First-principles data

ordered Hf0.5Zr0.5C in R-3m, fluorine atom occupying a carbon lattice site (F(C)), 12.5% F substitution by PBE -> lattice parameter a 3.316 Å, cell parameter along the c axis 16.25 Å, doped-site bond distance d_avg, averaged over the 6 nearest neighbours 2.441 Å, ΔV_atom/V_atom 0.757 %
ordered FeGe0.5Si0.5 in P2_1 by PBEsol -> lattice parameter a 4.525 Å, lattice constant b 4.524 Å, cell parameter along the c axis 4.531 Å, density 7.608 g/cm3, average distance from each atom to its closest neighbor 2.312 Å, β (conventional cell) 90.62 deg
ordered Cd0.5Zn0.5Se0.375Te0.625 in Pm, gallium atom occupying a cadmium lattice site (Ga(Cd)) (site 4 of 4), 25% Ga substitution by r2SCAN -> lattice parameter a 7.638 Å, lattice constant b 4.321 Å, cell parameter along the c axis 14.42 Å, doped-site bond distance d_avg, averaged over the 4 nearest neighbours 2.766 Å, ΔV_atom/V_atom -0.406 %
Sc2PBr3 in P4/mmm by PBE -> lattice parameter a 5.375 Å, cell parameter along the c axis 5.316 Å, density 3.899 g/cm3, average distance from each atom to its closest neighbor 2.668 Å, average distance between Br and its 2 nearest neighbours 2.668 Å
ordered Zr0.5Ti0.5Te2 in P2/m by PBE+D3(BJ) -> lattice parameter a 6.447 Å, lattice constant b 3.795 Å, cell parameter along the c axis 6.567 Å; vs observed: c = 6.55 Å (X-ray diffraction, on the paper's own axes)
YInTeSe in R3m by PBEsol -> lattice parameter a 4.189 Å, cell parameter along the c axis 23.32 Å
titanium orthosilicate (TiSiO4) in Cmmm, aluminum atom occupying a silicon lattice site (Al(Si)), 12.5% Al substitution by PBEsol -> lattice parameter a 6.250 Å, lattice constant b 6.295 Å, cell parameter along the c axis 2.803 Å, doped-site bond distance d_avg, averaged over the 6 nearest neighbours 1.903 Å, ΔV_atom/V_atom 0.814 %
ordered NaTa0.5Nb0.5O3 in R3, hafnium atom occupying a tantalum lattice site (Hf(Ta)), on 1 of 4 sublattice sites by PBEsol -> lattice parameter a 5.361 Å, cell parameter along the c axis 15.62 Å, doped-site bond distance d_avg, averaged over the 6 nearest neighbours 2.067 Å, ΔV_atom/V_atom 0.847 %
HFeSe2 in Pnma by PBEsol -> lattice parameter a 11.93 Å, lattice constant b 3.520 Å, cell parameter along the c axis 5.427 Å, density 6.262 g/cm3, average distance from each atom to its closest neighbor 1.869 Å, minimum atomic pair distance r_min 1.618 Å
ordered Mg0.5Hg0.5I2 in P2_1/m by PBE+D3(BJ) -> lattice parameter a 8.662 Å, lattice constant b 4.355 Å, cell parameter along the c axis 13.36 Å, density 5.101 g/cm3, average distance from each atom to its closest neighbor 2.771 Å, β (conventional cell) 108.9 deg
Pb3Ge8C in Pm, phosphorus atom occupying a germanium lattice site (P(Ge)) (site 7 of 8), 12.5% P substitution by r2SCAN -> lattice parameter a 9.022 Å, lattice constant b 3.799 Å, cell parameter along the c axis 9.132 Å, doped-site bond distance d_avg, averaged over the 4 nearest neighbours 2.405 Å, ΔV_atom/V_atom -2.607 %
Lu3Sc2N5 in R-3m, O substituting for N (site 1 of 3), 6.67% O by PBE -> lattice parameter a 3.294 Å, cell parameter along the c axis 40.30 Å, doped-site bond distance d_avg, averaged over the 6 nearest neighbours 2.393 Å, ΔV_atom/V_atom -0.390 %
Ag3Sb (silver antimonide) in Pmm2, magnesium atom occupying a silver lattice site (Mg(Ag)) (site 3 of 3), on 1 of 24 sublattice sites by PBEsol -> lattice parameter a 3.231 Å, lattice constant b 4.666 Å, cell parameter along the c axis 5.028 Å, doped-site bond distance d_avg, averaged over the 12 nearest neighbours 3.006 Å, ΔV_atom/V_atom 0.401 %
HfAlN in Pmn21, C substituting for N, 12.5% C by PBEsol -> lattice parameter a 3.077 Å, lattice constant b 5.072 Å, cell parameter along the c axis 4.999 Å, doped-site bond distance d_avg, averaged over the 3 nearest neighbours 1.998 Å, ΔV_atom/V_atom -0.033 %
Ru3Al in Immm by PBEsol -> lattice parameter a 2.888 Å, lattice constant b 4.323 Å, cell parameter along the c axis 8.559 Å, density 10.26 g/cm3, average distance from each atom to its closest neighbor 2.508 Å, minimum atomic pair distance r_min 2.477 Å
InGa2Sb3 in P3m1 by PBE -> lattice parameter a 4.500 Å, cell parameter along the c axis 11.02 Å